Compound	Symmetry	Case	expt.	Functional	Result
KNaMn$_{2}$O$_{4}$	Pmn2$_{1}$	-	-	r2SCAN+U+rVV10	density 4.14 g/cm³
K2PdI3Cl	Amm2	-	-	GW (G₀W₀@HSE06)	calculated band gap 2.98 eV
Rb$_{2}$MnF$_{5}$	P4/mmm	-	-	DFT-PBE	net magnetic moment 0.00 μB/atom
GdAl2Si2	P-3m1	-	-	DFT-r2SCAN	density 4.38 g/cm³; energy above competing phases -11 meV/atom; cohesive energy 4.52 eV/atom; states at Fermi level 0.35 per eV per atom
Gd$_{6}$PdAl$_{2}$	Immm	-	-	DFT-r2SCAN	volume 27.7 Å³/atom
CoGeO$_{3}$	R$\bar{3}$	double counting: following, kelvin: 600	-	PBEsol+DMFT at 600 K	magnetic ions' share of the states at the poorer edge of the gap by DMFT, taken as 0 if there is no gap or a wide band sets it 0.0 %; mean lasting moment of the Co atoms by DMFT 2.9 μB
Cu$_{3}$BO$_{3}$	R$\bar{3}$c	-	-	DFT-r2SCAN	volume 11.7 Å³/atom
BaSnS$_{2}$	P2$_{1}$/c	-	band gap 2.4 eV (monoclinic)	DFT-HSE06	calculated least direct gap 2.54 eV
GdHfTeI5	P2/m	-	-	DFT-r2SCAN	net magnetic moment 0.00 μB/atom
EuBi(BO$_{3}$)$_{2}$	R$\bar{3}$	-	-	the Hubbard-I limit (on PBEsol, with multiplets scaled to measurement)	f ion's valence in the Hubbard-I limit 3; energy to bring an electron from the filled bands into the f shell, in the Hubbard-I limit 2.4 eV
LiAlH$_{4}$	P$\bar{4}$2c	-	LiAlH4 (P21/c): volume 11.47 Å³/atom (diffraction)	DFT-r2SCAN	volume 14.2 Å³/atom
Mg$_{6}$PtO$_{8}$	Fm$\bar{3}$m	-	-	DFT-r2SCAN	volume 10.1 Å³/atom
lanthanum rhodium chloride (La4RhCl5)	#71	-	-	r2SCAN+rVV10	formation energy -2.10 eV/atom
Li$_{7}$MgN$_{3}$	R$\bar{3}$m	-	-	the RPA on the volume (on PBEsol's orbitals)	volume by the RPA 9.09 Å³ per atom
CuCr$_{3}$O$_{6}$	R3	element: Cu	-	PBEsol+U+V (U and V by linear response)	largest moment of an atom by PBEsol+U+V 2.50 μB
GdMnB$_{4}$	Cmmm	-	GdMnB4 (Pbam): volume 9.87 Å³/atom (diffraction)	DFT-r2SCAN	volume 9.8 Å³/atom
BaAg2As2	I4/mmm	-	-	r2SCAN+rVV10	net magnetic moment 0.00 μB/atom
HfVF6	R-3	-	-	DFT-r2SCAN	shear modulus 16.2 GPa; Young's modulus 27 GPa
VOCl	Pmmn	-	-	DFT-PBE	size of the spin polarisation at Fermi level 100 %
Li$_{4}$IrO$_{4}$	Pmmm	-	-	DFT-r2SCAN	density 4.94 g/cm³; energy above competing phases 147 meV/atom; cohesive energy 4.32 eV/atom
NaMgAlO$_{3}$	C2/m	-	-	DFT-r2SCAN	density 3.64 g/cm³; energy above competing phases 76 meV/atom; cohesive energy 5.27 eV/atom
LuScIr$_{2}$	Fm$\bar{3}$m	-	-	DFT-PBE	volume 17.9 Å³/atom
actinium manganese arsenide (AcMnAs2)	#129	-	-	DFT-r2SCAN	density 7.51 g/cm³; energy above competing phases 128 meV/atom; cohesive energy 4.11 eV/atom; states at Fermi level 0.80 per eV per atom
Mn$_{3}$OsO$_{6}$	P1	transition: Curie	-	PBE+U linear response	Curie-Weiss temperature by linear response -398 K; magnon bandwidth by linear response 192 meV